Cs2BaTe2 (P-3m1)
functional: HSE06
calculated least direct gap: 2.89 eV

RbAlS2 (I-42d)
functional: r²SCAN+rVV10
energy of formation: -1.47 eV/atom

Th2W2Fe15 (R-3m)
functional: r2SCAN
volume: 14.4 Å³/atom

ScRh3Si2 (P6/mmm)
functional: PBE
density: 7.27 g/cm³
energy above competing phases: 66 meV/atom
cohesive energy: 5.96 eV/atom
states at Fermi level: 0.29 per eV per atom

rubidium ferrite (No. 62)
functional: PBE
volume: 17.7 Å³/atom
measured: RbFeO2 (Pbca): volume 16.86 Å³/atom (298 K, diffraction)

CaMnO3 (Imma)
functional: r²SCAN+U
density: 4.61 g/cm³
energy above competing phases: 22 meV/atom

Sr2As2O3Se2 (Fdd2)
functional: r2SCAN
energy of formation: -1.81 eV/atom

NaSn2I5 (No. 140)
functional: HSE06
calculated least direct gap: 1.92 eV

PtRh2O5 (C2/c)
functional: r2SCAN
volume: 10.9 Å³/atom

Mo3O8 (No. 65)
functional: r²SCAN+U
energy of formation: -1.89 eV/atom

Au4P2S6 (No. 12)
functional: HSE06
calculated band gap: 0.94 eV

VO (C2/m)
functional: r2SCAN
density: 5.46 g/cm³
cohesive energy: 5.99 eV/atom
states at Fermi level: 0.68 per eV per atom
measured: VO (Fm-3m): cohesive energy 1195 kJ/mol (heats of formation); VO (rock-salt, Fm-3m): density 5.758 g/cm³ (287 K)

Pt2Te3 (No. 164)
functional: optB86b-vdW
density: 9.04 g/cm³
energy above competing phases: 200 meV/atom
states at Fermi level: 0.47 per eV per atom

Re3OsN (No. 187)
functional: r2SCAN
shear modulus: 229 GPa
Young's modulus: 580 GPa

α-Sr2VO4
functional: r²SCAN+U
energy of formation: -3.01 eV/atom

CoAlO3 (No. 161)
functional: r2SCAN
density: 5.24 g/cm³
cohesive energy: 5.67 eV/atom

Ba2TiNbO6 (No. 225)
functional: r2SCAN
volume: 13.3 Å³/atom

RbCuCoF6 (Cc)
functional: r²SCAN+U
density: 3.99 g/cm³

lanthanum oxyfluoride (No. 62)
functional: r2SCAN
net moment: 0.00 μB/atom

NaNbSe2 (No. 194)
functional: r²SCAN+rVV10, at 300 K with vibrations
volume at 300 K with vibrations by r2SCAN: 20.40 Å³ per atom
measured: volume 20.10 Å³/atom (diffraction)

Zr2Ir (I4/mcm)
functional: r2SCAN
density: 10.19 g/cm³
cohesive energy: 6.90 eV/atom
states at Fermi level: 0.97 per eV per atom

Cu3Mg2O6 (No. 12)
functional: r2SCAN
energy of formation: -1.47 eV/atom

RbTe (No. 189)
functional: r²SCAN+rVV10
calculated band gap: 0.70 eV

LiLa2VO6 (P21/c)
functional: r2SCAN
energy of formation: -3.20 eV/atom

ThClF3 (Cmcm)
functional: HSE06
calculated least direct gap: 6.56 eV
density: 6.51 g/cm³
energy above competing phases: 91 meV/atom

CeFeCoP2 (No. 119)
functional: r2SCAN
density: 7.18 g/cm³
energy above competing phases: 29 meV/atom
cohesive energy: 4.96 eV/atom
states at Fermi level: 0.50 per eV per atom

YRhGe2 (No. 62)
functional: r2SCAN
calculated band gap: 0.00 eV

NaTaSe2 (No. 194)
functional: HSEsol
net moment: 0.00 μB/atom

Ag2CuMnO4 (No. 5)
functional: PBE
energy of formation: -0.70 eV/atom

cubic barium zirconate (No. 221)
functional: HSE06
calculated least direct gap: 4.98 eV
density: 6.23 g/cm³
energy above competing phases: -65 meV/atom
measured: smallest direct gap 5.3 eV (cubic perovskite, Γ-Γ), density 6.26 g/cm³ (cubic, theoretical density)

CuCoTiO4 (No. 74)
functional: r2SCAN
volume: 10.7 Å³/atom

Ba5GaBi2 (No. 140)
functional: r2SCAN
net moment: 0.00 μB/atom